CuGa2Al3O8 in P1, same cell size and shape as CuIn2Al3O8 / r2SCAN / computed electronic band gap 0.69 eV
Zr3Cu in Pm-3m, -1.5% uniaxial strain along [111] / MEAM (force field) / volume 20.1 Å³ per atom
LaIr3Si2 in P6/mmm / LDA / density of electronic states g(E) within roughly 0.2 eV on either side of the Fermi level 0.314 states/eV per atom
Ni10Zn3Si3 in Amm2, +0.75% equibiaxial strain in (010) / PBEsol / volume 11.0 Å³ per atom
AlB5P6 in P-62m, at 6 GPa / PBE+D3(BJ) / relative volume variation -12.27 %
YScGaN3 in Imm2 / GW (G0W0 from PBE) / computed direct gap Eg,dir 2.505 eV
glaserite-type K3NaCr2O8 / HSE06 / computed electronic band gap 4.40 eV
Ge2VSbTe5 in P3m1, -1.6% biaxial strain in the (0001) plane / rev-vdW-DF2 / computed electronic band gap 0.00 eV
MgZn5O6 in P3m1, -2% uniaxial strain along [1-100] / r2SCAN / strain energy 1.824 meV per atom / uniaxial stress σ (positive in tension) -2.433 GPa
Fe3CoNi8 in P2/m, +1.5% biaxial strain in the (010) plane / r2SCAN / density of electronic states g(E) within roughly 0.4 eV on either side of the Fermi level 0.533 states/eV per atom / DOS spin polarization near EF -47.19 % / highest spin magnetic moment among all atomic sites 3.100 μB
Hf2Ti2C3N in R-3m, [0001] axis strained uniaxially by +1.5% / PBE / average transverse strain -0.277 %
GeScSbTe4 in I-4m2 / PBE / volume 31.2 Å³ per atom
CoNi3B2 in Fmm2 / PET-OMat-S (machine-learned potential) (remark: without LO-TO splitting) / highest Γ-point phonon frequency 492 1/cm
GeTaVS6, sheet, ΔL/L0 = +6% along the in-plane direction orthogonal to a shortest lattice vector, other dimensions clamped / LDA / strain energy 26.09 meV per atom / uniaxial stress (tension positive) 3.973 N/m
SiC in P3m1 / WC / volume 10.5 Å³ per atom; vs experimental value: SiC (27-layer polytype, R3m): volume = 10.34 Å³/atom (diffraction)
ScGaSi2O7 in C2, at 5 GPa / PBEsol / longest Ga–X distance (X = first-shell neighbor) 2.037 Å / relative volume variation -2.830 %
ordered Ta0.5Nb0.5C in Cm, same cell size and shape as TaNbN2 / PBE / avg. NN distance rNN 2.230 Å / average distance from the C site to its 6 nearest neighbors 2.237 Å
Ba2ZrPbO6 in P4/mmm, -1.2% equibiaxial strain in (001) / rSCAN / effective mass of electrons 0.23 m0
WCrCN in I-4m2, at 6 GPa / PBEsol / net magnetization 0.45 μB per atom
8H-ZnS, (0001) biaxial strain, ε∥ = +2.4%, ε⊥ = 0 / HSE06@PBE / computed direct gap Eg,dir 3.017 eV; vs experimental value: unstrained ZnS (8H, P63mc): band gap = 3.83 eV
Co3Ni2Si10 in R-3m / optB88-vdW / density of electronic states g(E) within roughly 0.4 eV on either side of the Fermi level 0.239 states/eV per atom
NbZrO4 in P4/mmm, ε = +3.6% along [110], all other strain components zero / TPSS / density of electronic states g(E) within roughly 0.2 eV on either side of the Fermi level 0.730 states/eV per atom
SbGaP2 in P-4m2 / PBE / volume 25.5 Å³ per atom
CdP2SnS6 in R3 / LDA / computed electronic band gap 1.67 eV